Calculations on the (102) surface of CaAlCrO4 (P21/m) with DFT (r2SCAN) yield a surface energy of 1.38 J/m².
With DFT (r2SCAN), we obtain for the (110) facet of Co2 Si1 Ti1 (Fm3̄m) (slab: large) an adsorption energy of H by r2SCAN of -0.93 eV, an adsorption energy of N by r2SCAN of -1.85 eV and an adsorption energy of H less that of N by r2SCAN of 0.92 eV.
With HSE06 with spin-orbit coupling, we obtain for Al1 Be2 Cu1 Te4 (Pmn2₁) a computed band gap of 1.98 eV.
With HSE06+D3, we obtain for As1 In4 P3 (I4̄2m) a volume of 25.4 Å³ per atom.
When Na2Si2O5 (natrosilite (β), P21/c) is measured, the density is 2.48 g/cm³ (measured specific gravity). With r2SCAN+rVV10, we obtain for Na2Si2O5 (P2/c) a density of 2.42 g/cm³, an energy above competing phases of 21 meV/atom and a cohesive energy of 5.64 eV/atom.
Calculations on Rb2SrV2O6 (I4/mmm) with DFT (r2SCAN) yield a volume of 14.9 Å³ per atom.
With DFT (r2SCAN), we obtain for interstitial He in Sc4P3 (I-43d) a binding energy of one added He atom of -2.06 eV, a volume that one added He atom takes up of 7.8 Å³ and a change of the cell's net moment with one He atom added of 1.91 μB.
With DFT (r2SCAN), we obtain for Au1 Ca2 Ni1 (Pmma) a shear modulus of 20 GPa and a Young's modulus of 53 GPa.
With DFT (r2SCAN), we obtain for the (103) facet of Bi6 Ni1 Rh2 (Pnnm) (spin-unpolarized) a work function of 4.42 eV.
With DFT (r2SCAN), we obtain for Ba3 O26 Si4 Ta6 (P6̄2m) a net moment of 0.00 μB per atom.
Calculations on As32 Bi1 Cd15 Cu1 Ge15 (P4̄) with HSEsol yield a volume of 24.7 Å³ per atom.
In experiments on Mn7SbO8(AsO4) (Imma), the volume is 11.87 Å³/atom (diffraction). Calculations on manganostibite (Mn₇SbO₈(AsO₄)) with r2SCAN+U yield a volume of 12.2 Å³ per atom.
With r2SCAN+rVV10, we obtain for Si20S39 (P1) a volume of 21.8 Å³ per atom.
With DFT (r2SCAN), we obtain for Chevrel-phase KMo₆S₈ an energy of formation of -0.90 eV per atom.
With DFT (r2SCAN), we obtain for Bi2 N5 Na2 Zr10 (I4̄m2) a volume of 19.3 Å³ per atom.
Calculations on Ba1 Ge1 I2 Sr2 (C2/m) with r2SCAN+rVV10 yield a volume of 40.2 Å³ per atom.
Calculations on F6 Tb1 Y1 (P321) with DFT (r2SCAN) yield a density of 6.52 g/cm³ and an energy above competing phases of 24 meV/atom.
Calculations on the (101̄2) facet of Ca1 Cu1 P1 (P6₃/mmc) with DFT (r2SCAN) yield a surface energy of 1.00 J/m².
Calculations on Bi1 In1 O7 Y2 (C222₁) with DFT (r2SCAN) yield an energy of formation of -2.42 eV per atom.
Calculations on In1 O6 Sc3 (Ia3̄) with DFT (r2SCAN) yield a net moment of 0.00 μB per atom.
With r2SCAN+rVV10, we obtain for In5 La2 Te2 (I4/mmm) a volume of 29.8 Å³ per atom.
With DFT (r2SCAN), we obtain for Ac2 S7 Si2 (P1̄) an energy of formation of -1.58 eV per atom.
Calculations on Al1 Ga1 Ir2 Te8 (P2) with r2SCAN+D4 yield a shear modulus of 27 GPa and a Young's modulus of 69 GPa.
Experimentally, TeO3 (R-3c) has a density of 5.07 g/cm³. Calculations on TeO3 (P21/m) with r2SCAN+rVV10 yield a density of 5.83 g/cm³, an energy above competing phases of 35 meV/atom and a cohesive energy of 3.73 eV/atom.
With HSE06, as a correction to r2SCAN+rVV10, we obtain for the (0001) facet of Cl2 F1 Ga1 (P6₃/m) (against: GaAs) an ionisation energy by HSE06 of 9.12 eV and an electron affinity by HSE06 of 3.76 eV.
Calculations on the (0001) facet of N4 Si2 Zr1 (P3̄m1) with DFT (r2SCAN) yield a surface energy of 0.07 J/m².
With DFT (r2SCAN), we obtain for the (103) surface of MgRh2IrSnGe (Pnma) a surface energy of 1.47 J/m².
Calculations on Ge1 O6 Sn2 (P2₁/c) with DFT (r2SCAN) yield a bulk modulus of 212 GPa.
Calculations on Cu1 Ge1 Ti1 (P4/nmm) with DFT (r2SCAN) yield an energy of formation of -0.47 eV per atom.
Calculations on C6 Cd1 Te4 Tl1 Zr12 (P6̄) with DFT (r2SCAN) yield a bulk modulus of 131 GPa.
Calculations on N20 Rb4 Ta5 W10 (Amm2) with r2SCAN+rVV10 yield a density of 12.03 g/cm³, an energy above competing phases of 35 meV/atom, a cohesive energy of 6.57 eV/atom and a states at Fermi level of 0.10 per eV per atom.
Calculations on F2 S1 Sr2 (I4/mmm) with r2SCAN+rVV10 yield a net moment of 0.00 μB per atom.